Calculated properties

crystal; symmetry; system; method; atomic volume [Å³/atom]; observed
monoclinic YTaO4 (yttrium orthotantalate); No. 12; uniaxially strained by -1% along [100]; PBE; 15.5; unstrained YTaO4 (P2/c): volume 12.22 Å³/atom (diffraction)